First-principles data

Formula; Space group; Case; Functional; Remark; Mean atomic volume [Å³ per atom]; experimental value
CrReFeAl intermetallic; Pmmm; -; HSE06; -; 12.4; -
Mo2Co3Cu intermetallic; R-3m; -; r²SCAN; doubtful: the cells may be in different spin or electronic states, so their differences needn't come from the stated change; 12.5; -
double perovskite Sr2AlTaO6; Fm-3m; -; MACE-MPA-0 (machine-learned potential); -; 12.1; -
AgAlSnS4 (silver aluminum tin sulfide); I-4; -; BEEF-vdW; -; 25.3; -
SiGeO4; P1; -; PBEsol; -; 13.2; -
HgZn4STe4; R3m; -; MACE-MPA-0 (machine-learned potential); -; 29.3; -
inverse perovskite InSc3N; -; -1.2% uniaxial strain parallel to [110]; r²SCAN; -; 17.5; unstrained InSc3N (Pm-3m): volume 17.60 Å³/atom (diffraction)
TiMnRhGe (titanium manganese rhodium germanide); F-43m; (001) in-plane biaxial strain of +1.6%; MACE-MPA-0 (machine-learned potential); -; 13.9; -
AuAlS2; R-3m; -; PET-MAD-S 1.6 (machine-learned potential); -; 19.4; -
PbSi2Ge3; P3m1; -; PBEsol; -; 24.2; -
Pd2Si (palladium silicide); Fm-3m; -; HSE06; -; 15.2; Pd2Si (P-62m): volume 13.94 Å³/atom (diffraction)
BaSiTe3; P-1; -; r²SCAN; -; 37.5; -
ScSnTe; P4/nmm; +0.5% biaxial strain in the (001) plane; r²SCAN; -; 25.5; -
MgIn2SeSTe2; P1; -; MACE-MPA-0 (machine-learned potential); -; 32.7; -
L12 Ni3Cr; Pm-3m; +2% uniaxial strain parallel to [001]; MEAM (force field); -; 11.2; -
Fe3SnAl2 intermetallic; P4/mmm; -; LDA; -; 12.2; -
Si5GeSn4; I-4m2; pressure: 4 GPa; GFN1-xTB (tight binding); -; 25.1; -
HgCd2ZnS3Se; Pm; -; r²SCAN; -; 24.8; -
W4AlGa intermetallic; Cmmm; -; PBEsol; -; 15.3; -
IrSbSe; Pmn21; -; PBEsol; -; 20.5; -
MoO3 (molybdenum oxide); P63; (10-10) in-plane biaxial strain of -2.4%; r²SCAN+SOC; -; 11.8; unstrained MoO3 (Pnma): volume 12.68 Å³/atom (293 K, diffraction)
CrP; Cmcm; -; r²SCAN; -; 11.6; CrP (Pnma): volume 12.47 Å³/atom (diffraction)
ZnSi3 (zinc silicide); P-6m2; -; HISS; -; 14.4; -
TaMoRu3Ag3 intermetallic; P-6m2; -; r²SCAN; -; 15.3; -
CaAgCuSi2; I-4m2; -; r²SCAN-L; -; 17.7; -
Ir2CuPtAl4; C222; -; vdW-DF3-opt1; -; 13.8; -
rock-salt GaAs; Fm-3m; -; LDA; -; 18.3; GaAs (F-43m): volume 22.59 Å³/atom (diffraction)
Cs2MgH4 (cesium magnesium hydride); I4/mmm; (100) in-plane biaxial strain of -1.2%; r²SCAN; -; 19.2; unstrained Cs2MgH4 (Pnma): volume 23.59 Å³/atom (diffraction)
Zn3Cd2SSe4; Cm; -; MACE-MPA-0 (machine-learned potential); -; 25.4; -
Y2ScZrP4 (yttrium scandium zirconium phosphide); P2/m; -; PET-OMAD-S (machine-learned potential); -; 19.8; -
cubic CaCsBr3; -; +1% uniaxial strain parallel to [001]; r²SCAN+D3(BJ); -; 36.8; -
Hf4SSe7; P3m1; -; rVV10; -; 25.4; -